crystal & symmetry & case & theory & remark & result & observed \\
\hline
WRuCoAl & Pmmm & - & HSE06 & - & net magnetic moment 0.46 μB per atom & - \\
C$_{10}$H$_{18}$Br$_2$N$_4$S$_2$Sn & #2 & - & MACE-MPA-0+D3(BJ) (machine-learned potential) & - & volume 12.0 Å³ per atom & volume = 11.75 Å³/atom (293 K, diffraction) \\
Hf$_4$O$_4$TeS$_3$ & #107 & I4mm ordered phase, 43% dissimilar pairs & rev-vdW-DF2 & - & volume 16.5 Å³ per atom & - \\
ordered Ge$_{0.75}$Sn$_{0.25}$C & #6 & - & TM & - & density of states within about 0.2 eV of the Fermi level 0.245 states/eV per atom & - \\
MgZnPbTiO$_6$ & #146 & - & PET-OMat-S (machine-learned potential) & - & shear modulus (Hill average) 57.03 GPa; Young's modulus (Hill average) 150.4 GPa; elastic constant C11 240.2 GPa; elastic constant C12 111.9 GPa; elastic constant C13 86.81 GPa; elastic constant C33 203.8 GPa & - \\
CaLaSeS & #99 & - & HSE06 & - & density of states within about 0.2 eV of the Fermi level 0.264 states/eV per atom & - \\
L12 PdCu$_3$ & - & uniaxial [001] strain of -1% & PET-OMAD-S (machine-learned potential) & - & volume 12.2 Å³ per atom & unstrained PdCu3 (Pm-3m): volume = 12.56 Å³/atom (diffraction) \\
W$_4$Ni$_3$ & #191 & - & GGA-PBEsol & - & formation energy 0.04 eV per atom & - \\
ordered ScSb$_{0.5}$As$_{0.25}$P$_{0.25}$ & #164 & - & GGA-PBEsol & without LO-TO splitting & highest zone-center phonon frequency 296 cm⁻¹ & - \\
Zn2SeS & P-4m2 & - & DD-RSH-CAM & - & theoretical band gap 3.32 eV & - \\
SnNi$_3$S$_4$ & #215 & - & PET-OMat-S (machine-learned potential) & - & volume 17.6 Å³ per atom & - \\
PtNi$_3$Ge$_2$ & #187 & - & PET-OMat-S (machine-learned potential) & without LO-TO splitting & highest zone-center phonon frequency 277 cm⁻¹ & - \\
Li2CdMg & F-43m & - & PET-OMAD-S (machine-learned potential) & - & bulk modulus 32 GPa & - \\
KAg$_3$CdC$_6$N$_6$ & #149 & (0001)-plane biaxial strain: +1% & PBE0 & - & theoretical band gap 4.36 eV & - \\
Al$_2$Te$_3$ & #44 & - & GLLB-SC & - & theoretical smallest direct gap 2.211 eV & Al2Te3 (hexagonal, P63mc): band gap = 2.2 eV \\
C8H8N2O2 & C2/c & at 4.5 GPa & r²SCAN+D3(BJ) & - & lowest optical phonon at the zone centre (negative if imaginary) 100.7 cm⁻¹ & - \\
NiSi2P3 & Cm & Imm2 order & GGA-PBEsol & - & volume 17.0 Å³ per atom & - \\
Co$_7$Ag & #42 & under biaxial strain of +3% in the (001) plane, other dimensions fixed & MACE-MPA-0 (machine-learned potential) & - & energy relative to the unstrained cell 24.69 meV/atom; mean in-plane stress, positive in tension 10.41 GPa & - \\
Sn$_3$Ge$_6$Si$_5$ & #160 & - & r²SCAN & - & volume 24.2 Å³ per atom & - \\
Zr$_2$Ga$_3$ & #63 & - & r²SCAN & - & elastic Debye temperature 404.2 K & - \\
Ir2NiSn & P4/mmm & - & GGA-PBEsol & - & lowest optical phonon at the zone centre (negative if imaginary) 93.17 cm⁻¹ & - \\
CuCd$_2$GaS$_4$ & #121 & - & PBEsol0 & - & theoretical band gap 2.48 eV & - \\
ScGa$_3$Al$_2$N$_6$ & #21 & - & RS-DDH & - & theoretical smallest direct gap 4.417 eV & - \\
Ti$_3$Te$_4$ & #148 & (0001)-plane biaxial strain: +2% & r²SCAN & - & lattice constant a 10.99 Å; lattice constant c 11.75 Å; density 5.304 g/cm³; mean distance to the nearest neighbour 2.716 Å; shortest distance from Te to its first shell of neighbours 2.711 Å; longest distance from Te to its first shell of neighbours 2.882 Å & - \\
InGaSSe & - & sheet, +1.5% biaxial strain in its plane & HSE06@PBE & - & theoretical band gap 2.42 eV & - \\
CGe$_{13}$Si$_2$ & #156 & (0001)-plane biaxial strain: +2% & GGA-PBEsol & - & volume 21.9 Å³ per atom & - \\
ZrSnTe4 & Cmc21 & +1.5% uniaxial strain along [010] & HSE06+D3 & - & theoretical smallest direct gap 0.841 eV & - \\
KCdCO3H & P-6m2 & - & vdW-DF-cx & - & theoretical band gap 1.40 eV & - \\
LaPdZn & #62 & uniaxial [001] strain of -1% & BEEF-vdW & - & density of states within about 0.4 eV of the Fermi level 0.698 states/eV per atom & - \\
Ti$_4$TaC$_5$ & #87 & at a pressure of 15 GPa & r²SCAN+SOC & - & volume 9.8 Å³ per atom & - \\
Pt$_2$Ni$_3$IrAl$_6$ & #38 & - & r²SCAN & - & density 9.850 g/cm³; mean distance to the nearest neighbour 2.526 Å; lattice constant a 2.933 Å; lattice constant b 5.821 Å; lattice constant c 18.17 Å; mean distance from the Ir site to its 14 nearest neighbours 2.734 Å & - \\
CoNiB$_2$ & #26 & - & GGA-PBEsol & - & formation energy -0.38 eV per atom & - \\